Computed values

With DFT-r2SCAN, we obtain for $\mathrm{Fe_{Mn}}$[0] (next to 2 Cr, 4 Fe and 6 Mn) in CrFe$_2$Mn$_5$ in No. 139 (supercell of 32 atoms) (remark: doubtful: the cell may not be fully relaxed) a mean outward shift of the defect site's first shell of neighbours of -0.028 Å and a largest shift of a host atom of 0.101 Å.
Calculations on $\mathrm{Vac_{Zr}}$[0] in Sc$_3$Sn$_2$Zr in No. 115 (vs. pure elements, 24 atoms/cell) with TM (remark: doubtful: it includes the strain energy of another functional's geometry) yield a formation energy of 1.9 eV.
With DFT-PBEsol, we obtain for a (0 1 0)-oriented surface of GeNiPdSi in No. 26 (d$_{slab}$ = 17.8 Å) a surface energy of 1.9 J/m².
Calculations on bismuth indate (BiInO$_3$) in No. 62 with SevenNet-0 (machine-learned potential) yield a volume of 14 Å³ per atom. In experiments on BiInO3 (Pnma), the volume is 13.99 Å³/atom (diffraction).
Calculations on Y4CuSn8 in Pmm2 with SG4 (remark: doubtful) yield a density of states within about 0.4 eV of the Fermi level of 0.375 states/eV per atom.
With DFT-PBEsol, we obtain for vanadium on the Ni site in rhombohedral LaNiO$_3$ (substitution level 1/8) (remark: doubtful) a density of states within about 0.4 eV of the Fermi level of 0.317 states/eV per atom.
With DFT-HSE06, we obtain for a (1 0 0)-oriented surface of Al$_4$AsGaP$_4$ in No. 44 (d$_{slab}$ = 3.9 Å) a mean distance to the nearest neighbour of 2.297 Å, a distance between the film's outermost nuclei of 2.711 Å and a shortest distance between two atoms of 2.281 Å.
With DFT-r2SCAN, we obtain for a (110) thin film of Hf$_3$NSi (approximately 10 Å thick, indexed in the unit cell of the ordered structure) a density of states within about 0.2 eV of the Fermi level of 0.609 states/eV per atom.
With DFT (LDA), we obtain for IrLi$_2$Na$_2$O$_4$ in No. 12 a largest spin moment on one atom of 0.581 μB.
Calculations on $\mathrm{Ta_{W}}$ in Mg$_3$N$_4$W in No. 31 (substitution level 1/4) with optB86b-vdW+U yield a net spin moment of the cell of 0.966 μB and a largest spin moment on one atom of 0.127 μB.
With r2SCAN+SOC, we obtain for Cu$_2$MgY$_2$ in No. 127 a formation energy of -0.2 eV per atom.
Calculations on Ir$_2$Sc$_4$Si in No. 166 with r2SCAN+SOC yield a density of states within about 0.2 eV of the Fermi level of 0.396 states/eV per atom.